{"formula": "W3Nb2Ta", "sg": "#38", "xc": "HSE06", "density of states within about 0.2 eV of the Fermi level [states/eV per atom]": 0.598}
{"formula": "ordered Cd0.5Mg0.5S0.25Te0.75", "sg": "#156", "xc": "HSE06", "energy of formation [eV per atom]": -0.88}
{"formula": "Rh9TiHf2", "sg": "#164", "xc": "PBEsol", "density of states within about 0.4 eV of the Fermi level [states/eV per atom]": 0.905, "shear modulus (Hill average) [GPa]": 132.1, "Young's modulus (Hill average) [GPa]": 337.0, "elastic constant C11 [GPa]": 454.0, "elastic constant C12 [GPa]": 162.8, "elastic constant C13 [GPa]": 134.2}
{"formula": "CaTi2Ir3", "sg": "P4/mmm", "xc": "r2SCAN", "volume [Å³ per atom]": 16.6}
{"formula": "Na2ScInI6", "sg": "R3", "xc": "PBEsol", "static permittivity": 11.9}
{"formula": "In2GeBr2I2", "sg": "#12", "xc": "LDA", "computed smallest direct gap [eV]": 1.088}
{"formula": "ordered Sn0.5Si0.5O2", "sg": "#65", "case": "-3% biaxial strain parallel to (001)", "xc": "SevenNet-l3i5 (machine-learned potential)", "energy relative to the unstrained cell [meV/atom]": 19.20, "mean in-plane stress, positive in tension [GPa]": -9.779}
{"formula": "AlInCuLiTe4", "sg": "#82", "case": "+3% uniaxial deformation along [110]", "xc": "PBEsol", "volume [Å³ per atom]": 29.6}
{"formula": "Al3Cu4Ti", "sg": "#139", "xc": "r2SCAN", "density of states within about 0.2 eV of the Fermi level [states/eV per atom]": 0.488}
{"formula": "Sn3Cd", "sg": "#139", "xc": "HSE06", "computed band gap [eV]": 0.00}
{"formula": "Sn4Se5", "sg": "I4/m", "xc": "HSE06", "volume [Å³ per atom]": 27.4}
{"formula": "GaKO2", "sg": "#164", "xc": "HSE06", "computed smallest direct gap [eV]": 5.283}
{"formula": "Mg2Cu2Sr3P4", "sg": "#164", "xc": "PBEsol", "volume [Å³ per atom]": 21.2}
{"formula": "Cs2SiAsP", "sg": "Ima2", "xc": "r2SCAN", "energy of formation [eV per atom]": -0.62}
{"formula": "Rb2HfIBr5", "sg": "I4mm", "xc": "PET-OMat-S (machine-learned potential)", "volume [Å³ per atom]": 38.7}
{"formula": "Sn4TiS4Se6", "sg": "P3m1", "case": "at 2 GPa", "xc": "r2SCAN", "computed band gap [eV]": 0.42}
{"formula": "BiAuK2", "sg": "#63", "xc": "PBEsol", "highest zone-centre vibration of the computed cell [cm⁻¹]": 154.4}
{"formula": "B4P2AsSb", "sg": "#25", "xc": "r2SCAN", "hole mass (harmonic mean over directions) [m_e]": 0.254}
{"formula": "bromellite (BeO)", "xc": "WC", "computed smallest direct gap [eV]": 7.514, "experimental value": "band gap 10.6 eV"}
{"formula": "AlCuNiTi", "sg": "#216", "case": "-1% biaxial strain parallel to (001)", "xc": "PBEsol", "density of states within about 0.2 eV of the Fermi level [states/eV per atom]": 0.508, "mean Fermi velocity [10⁵ m/s]": 3.118, "energy relative to the unstrained cell [meV/atom]": 1.260, "mean in-plane stress, positive in tension [GPa]": -1.531}
{"formula": "chalcopyrite AgAlSe2", "sg": "I-42d", "case": "+1% uniaxial strain along [001]", "xc": "r2SCAN", "energy relative to the unstrained cell [meV/atom]": 0.220, "uniaxial stress, positive in tension [GPa]": 0.288}
{"formula": "AlBP2", "sg": "#31", "case": "+1.5% uniaxial deformation along [100]", "xc": "PBEsol", "energy relative to the unstrained cell [meV/atom]": 2.098, "uniaxial stress, positive in tension [GPa]": 2.897}
{"formula": "NbTaSn2O7", "sg": "#8", "case": "+3% strain along [001], no Poisson relaxation", "xc": "PBEsol", "static permittivity": 32.2}
{"formula": "In4GeS3", "sg": "#139", "case": "-1% uniaxial deformation along [100]", "xc": "r2SCAN", "remark": "without LO-TO splitting", "top optical phonon [cm⁻¹]": 212}
{"formula": "PdCa2O4", "sg": "#65", "xc": "r2SCAN+D3(BJ)", "lowest optical phonon at the zone centre (negative if imaginary) [cm⁻¹]": 130.9, "mean electronic relative permittivity": 4.602, "long-wavelength refractive index (mean over directions)": 2.145}
{"formula": "NbGaO4", "sg": "#216", "case": "-0.75% uniaxial deformation along [110]", "xc": "r2SCAN", "lowest optical phonon at the zone centre (negative if imaginary) [cm⁻¹]": -25.86, "mean electronic relative permittivity": 2.350, "long-wavelength refractive index (mean over directions)": 1.533}
{"formula": "ordered In0.25Ga0.25Al0.5Sb", "sg": "#115", "xc": "PBEsol", "elastic constant C13 [GPa]": 38.14, "elastic constant C33 [GPa]": 74.83, "elastic constant C44 [GPa]": 33.88, "Poisson's ratio (Hill average)": 0.275, "Vickers hardness (empirical estimate) [GPa]": 4.054, "longitudinal speed of sound in a polycrystal [km/s]": 4.174}
{"formula": "Pb3Sn2Se2Te3", "sg": "#160", "xc": "optB88-vdW", "remark": "doubtful: it includes the strain energy of another functional's geometry", "energy of formation [eV per atom]": -0.44}
{"formula": "omega-Zr", "xc": "PBEsol", "volume [Å³ per atom]": 22.2, "experimental value": "Zr (Im-3m): volume 23.72 Å³/atom (diffraction)"}
{"formula": "ordered Al0.5In0.5OCl", "sg": "#25", "xc": "optB88-vdW", "mean electron mass [electron masses]": 0.40}
{"formula": "HfTiMoPd", "sg": "F-43m", "xc": "r2SCAN", "density of states within about 0.2 eV of the Fermi level [states/eV per atom]": 0.405, "mean Fermi velocity [10⁵ m/s]": 3.981, "Drude plasma energy (mean over directions) [eV]": 3.391, "resistivity times mean free path, ρλ (mean over directions) [10⁻¹⁶ Ω m²]": 18.92}
{"formula": "SnCa2Se3", "sg": "#164", "xc": "LDA", "energy of formation [eV per atom]": -1.51}